Simulation summary

crystal & symmetry & method & volume [Å^3/atom] & measured \\
\hline
rhombohedral zinc iron titanium oxide Zn$_3$FeTi$_4$O$_{12}$ & No. 146 & r2SCAN & 10 & - \\
monoclinic lithium tungsten oxide Li$_2$W$_2$O$_7$ & No. 5 & r2SCANh & 12 & Li2W2O7 (P-1): volume 12.26 Å³/atom (diffraction) \\
tetragonal sodium thallium telluride NaTlTe$_2$ & No. 122 & r2SCAN+rVV10 & 39 & - \\
orthorhombic barium bismuth oxide Ba$_3$Bi$_2$O & No. 55 & r2SCAN+rVV10 & 35 & - \\
trigonal lanthanum bismuth hafnium oxide LaBiHf$_2$O$_7$ & No. 152 & r2SCAN & 14 & - \\
TiV2O6 & P21 & r2SCAN+U & 10 & - \\
orthorhombic BAsO$_3$ & No. 43 & r2SCAN & 13 & - \\
orthorhombic Cu$_2$InSbS$_4$ & No. 36 & r2SCAN+rVV10 & 21 & - \\